PbRbBr₃ (#221), at 2 GPa
functional: DFT-PBE
remark: without LO-TO splitting
highest optical phonon frequency at Γ: 129 cm⁻¹

GeSi₂O₆ (#21), +3% uniaxial deformation along [001]
functional: DFT-PBEsol
cell volume per atom: 14.6 Å³ per atom

PbBi₂Ca (#123), -0.5% uniaxial deformation along [100]
functional: SevenNet-l3i5 (machine-learned potential)
strain energy: 0.016 meV/atom
uniaxial stress (tension positive): -0.034 GPa

AlMn (#221)
functional: DFT-r2SCAN
remark: not the ground state; doubtful: it includes the strain energy of another functional's geometry
formation energy: -0.14 eV/atom
experiment: AlMn (phase not stated): formation enthalpy = -43.4 kJ/mol

TiSi (Cmmm)
functional: DFT-PBE
remark: without LO-TO splitting
highest optical phonon frequency at Γ: 351 cm⁻¹

PbCdSc₄ (#187), +3% strain along [11̄00], no Poisson relaxation
functional: DFT (LDA)
density of electronic states g(E) within roughly 0.2 eV on either side of the Fermi level: 1.393 states/eV per atom

ordered Zr₀.₅Ti₀.₅N (#123), +2.25% (100) biaxial strain
functional: DFT-r2SCAN
density of electronic states g(E) within roughly 0.2 eV on either side of the Fermi level: 0.435 states/eV per atom
Fermi velocity averaged over the Fermi surface: 7.022 10⁵ m/s
strain energy: 18.24 meV/atom
average in-plane stress (tensile positive): 11.48 GPa

CdSc2Se4, sheet, on the lattice of MgSc2Se4
functional: DFT-HSE06
calculated Eg (direct): 2.124 eV

HfO₂ (#29)
functional: DFT (LDA)
remark: doubtful: it includes the strain energy of another functional's geometry
formation energy: -3.96 eV/atom
experiment: HfO2 (monoclinic, P21/c): formation enthalpy = -1144.7 kJ/mol, or -3.9547 eV/atom (298 K)

TaBaTe₃ (#194)
functional: DFT-PBEsol
cell volume per atom: 30.9 Å³ per atom

Ti₂LaKO₆ (#225)
functional: PET-OMAD-S+D3(BJ) (machine-learned potential)
configurational energy (Amm2 ordering taken as zero): 10.02 meV/atom

TiZrPb₂O₆ (#25), +1% (001) biaxial strain
functional: DFT-PBEsol
remark: doubtful
harmonic mean of the directional hole effective masses: 0.531 mₑ

W₂HfCN₂ (#156), constrained to the HfNb₂CN₂ lattice
functional: optB88-vdW
density of electronic states g(E) within roughly 0.2 eV on either side of the Fermi level: 0.506 states/eV per atom

TaVO5 (P21/m)
functional: DFT-PBEsol
a-axis length: 3.897 Å
cell parameter along the b axis: 3.718 Å
cell length c: 12.39 Å
mass density: 5.768 g/cm3
mean nearest-neighbour (NN) spacing: 1.804 Å
∠(a, c) of the conventional cell: 90.06 degrees

TiVSi₂ (#65)
functional: WC
density of electronic states g(E) within roughly 0.2 eV on either side of the Fermi level: 0.652 states/eV per atom

MoTe₂, isolated sheet, both in-plane lattice constants changed by +2.4%
functional: HSE06@PBE
calculated Eg (direct): 1.511 eV

VTaS₅ (#6)
functional: DFT-PBEsol
cell volume per atom: 20.0 Å³ per atom

ordered Hf₀.₅Ti₀.₅O₂ (#7), -2.4% biaxial (001) strain at constant perpendicular cell length
functional: PET-OMat-S (machine-learned potential)
lowest q = 0 optical phonon frequency ν_opt (minus sign if imaginary): 125.6 cm⁻¹

ZrNbN2 (P4/mmm), +2.4% biaxial strain in the (001) plane
functional: DFT-r2SCAN
remark: without LO-TO splitting
highest optical phonon frequency at Γ: 515 cm⁻¹

Tl₂TeCl₆ (#225), +1% uniaxial deformation along [001]
functional: DFT-PBEsol
calculated Eg (direct): 2.454 eV

hexagonal WSi2 (P6422)
functional: PET-OMAD-S (machine-learned potential)
cell volume per atom: 13.3 Å³ per atom
experiment: WSi2 (I4/mmm): volume = 13.48 Å³/atom (diffraction)

Bh CoPt (P-6m2)
functional: MACE-MPA-0 (machine-learned potential)
remark: without LO-TO splitting
highest optical phonon frequency at Γ: 227 cm⁻¹

EuTe (#225)
functional: DFT-PBEsol
remark: doubtful
density of electronic states g(E) within roughly 0.2 eV on either side of the Fermi level: 0.732 states/eV per atom
electron spin polarization in an energy window around EF: 83.18 %

AlFeBi₂O₆ (#146), -2% (0001) biaxial strain
functional: PET-OMat-S (machine-learned potential)
remark: not the ground state
strain energy: 10.39 meV/atom
average in-plane stress (tensile positive): -7.044 GPa

AlGaIn₂As₄ (#6), +3% (100) biaxial strain
functional: DFT-PBE
a-axis length: 6.844 Å
cell parameter along the b axis: 4.334 Å
cell length c: 7.491 Å
mass density: 4.678 g/cm3
mean nearest-neighbour (NN) spacing: 2.565 Å
minimum distance from Al to its nearest neighbors: 2.491 Å

In5GaTe2Se4, sheet, +1.5% biaxial strain in its plane
functional: DFT-PBEsol
harmonic mean of the directional hole effective masses: 0.253 mₑ
strain energy: 2.611 meV/atom
mean in-plane stress (σxx + σyy)/2 (negative in compression): 0.954 N/m

ordered Mo₀.₇₅W₀.₂₅Te₂, isolated sheet
functional: DFT-PBE
density of electronic states g(E) within roughly 0.2 eV on either side of the Fermi level: 0.199 states/eV per atom

ReMoSTe₃ (#156)
functional: r2SCAN+rVV10
formation energy: -0.17 eV/atom

NbHf3O8 (C222)
functional: DFT-PBEsol
mass density: 7.717 g/cm3
mean nearest-neighbour (NN) spacing: 2.037 Å
a-axis length: 5.627 Å
cell parameter along the b axis: 10.29 Å
cell length c: 5.624 Å
average nearest-neighbor distance at the 6-coordinate Hf site: 2.071 Å

half-Heusler FeTiSb
functional: SevenNet-0 (machine-learned potential)
GH: 48.89 GPa
Young's modulus E in the Hill approximation: 130.4 GPa
second-order elastic constant C11: 207.9 GPa
second-order elastic constant C12: 92.33 GPa
second-order elastic constant C44: 43.72 GPa
polycrystalline Poisson's ratio ν (Hill average): 0.334

ordered Ga₀.₇₅Al₀.₂₅As (#156), +3.6% uniaxial deformation along [0001]
functional: GFN1-xTB (tight binding)
strain energy: 9.588 meV/atom
uniaxial stress (tension positive): 3.574 GPa

ordered Zr₀.₅Ti₀.₅O₂ (#30)
functional: MACE-MPA-0+D3(BJ) (machine-learned potential)
cell volume per atom: 11.5 Å³ per atom